Crystal	Symmetry	Case	Theory	Volume [Å³ per atom]	experimental value
rocksalt LiBr	-	-	DFT-PBE	20.9	volume 20.81 Å³/atom (diffraction)
TaNbS5	P1	-	MACE-MPA-0+D3(BJ) (machine-learned potential)	21.6	-
PtMoSe3Te	P3m1	-	PBE+D3(BJ)	20.9	-
Co	Im-3m	-	DFT-PBEsol	10.5	Co (Fm-3m): volume 11.17 Å³/atom (diffraction)
Zr4PtZn	C2/m	-	DFT-PBEsol	19.6	-
KNaVF6	F-43m	+1% (001) biaxial strain	DFT-PBEsol	15.7	-
HfPt6Si6	P6/mmm	at 10 GPa	SCAN	14.3	-
h-ScN	-	-	LAK	13.8	ScN (Fm-3m): volume 11.46 Å³/atom (diffraction)
InGa2Al3As6	P31m	-	r2SCAN+D3(BJ)	23.3	-
MgHfO3	R3c	-	DFT-PBEsol	11.2	-
Sn3SSeTe	P3m1	-	MS2	27.0	-
CoNiGe4	R-3m	+0.5% uniaxial strain parallel to [0001]	DFT-PBEsol	14.8	-
Zn2SnSiO6	R3	+2.4% biaxial strain in the (0001) plane	DFT-r2SCAN	10.5	-
Ca2RuSnO6	P4/mmm	-	SevenNet-l3i5 (machine-learned potential)	12.8	-
SnSi9C2	Cm	-1% uniaxial strain parallel to [010]	PET-OMat-S (machine-learned potential)	17.4	-
Hg4MgSeTe4	R3m	-	revPBE+D3(BJ)	33.4	-
CrPS4	C2/m	spins alternating (110) planes	rev-vdW-DF2	19.8	CrPS4 (C2): volume 20.16 Å³/atom (diffraction)
PdCo3Ge2Si2	Pm	-	DFT-PBE	13.3	-
PbSiC2	P3m1	-2% (0001) biaxial strain	PET-OMat-S (machine-learned potential)	13.9	-
In4PAs2Sb	Cm	-1.5% (001) biaxial strain	DFT-PBEsol	28.3	-
Pb3CGe2	P3m1	-	PET-OMat-S (machine-learned potential)	28.7	-
HfWCSi	R3m	-	DFT-r2SCAN	14.2	-
Zr2GeSiS2	P-4m2	+1.6% (001) biaxial strain	BLYP	19.0	-
ZrPt3Si3Ge	Pm	-	DFT-PBE	16.5	-
Ti2GeSi3	C2	-	PET-OMat-S (machine-learned potential)	14.6	-
Ta2O5	Pmmn	+1% (100) biaxial strain	CHGNet 0.3.0+D3(BJ) (machine-learned potential)	14.2	unstrained Ta2O5 (Pmmm): volume 12.73 Å³/atom (diffraction)
SnGeSe4	P2/m	+3% (100) biaxial strain	PBE+D3(BJ)	23.8	-
GdIrIn4	P2_1/m	-	PBE+U	23.6	-
Sr2CuCoO6	P4/mmm	-	SevenNet-0 (machine-learned potential)	11.7	-
Ba3GaPO7	P6_3mc	-	DFT-PBE	18.6	-
MnP-type NiSi	Pnma	+1% uniaxial strain along [010]	DFT-PBE	12.2	unstrained NiSi (Pnma): volume 12.09 Å³/atom (diffraction)
La2YLuO6	Pm	-1.6% (100) biaxial strain	PET-OMat-S (machine-learned potential)	14.7	-